How well do first-principles methods describe CsAgO (I4/mmm)?

Lattice constant a
- calculated, r²SCAN: 10.26 Å
- calculated, GGA-PBEsol: 10.13 Å
- calculated, HSE: 10.36 Å
- calculated, GGA-PBE: 10.42 Å
- lab: 10.243 Å (diffraction)

Volume
- calculated, CAM-B3LYP: 28.31 Å³/atom
- calculated, BEEF-vdW: 29.41 Å³/atom
- calculated, PBE+D3(BJ): 26.84 Å³/atom
- calculated, HSE: 27.81 Å³/atom
- calculated, optB88-vdW: 27.72 Å³/atom
- calculated, r²SCAN: 27.16 Å³/atom
- calculated, MACE-MPA-0 (machine-learned potential): 28.2 Å³/atom
- calculated, GGA-PBE: 28.48 Å³/atom
- calculated, GGA-PBEsol: 26.29 Å³/atom
- calculated, r2SCAN+D3(BJ): 26.49 Å³/atom
- calculated, SevenNet-0 (machine-learned potential): 28.55 Å³/atom
- calculated, r2SCAN+rVV10: 26.21 Å³/atom
- calculated, DFT-LDA: 25.18 Å³/atom
- calculated, TPSS: 27.98 Å³/atom
- lab: 26.96 Å³/atom (diffraction)

Lattice constant c
- calculated, GGA-PBEsol: 6.145 Å
- calculated, HSE: 6.223 Å
- calculated, r²SCAN: 6.196 Å
- calculated, GGA-PBE: 6.298 Å
- lab: 6.168 Å (diffraction)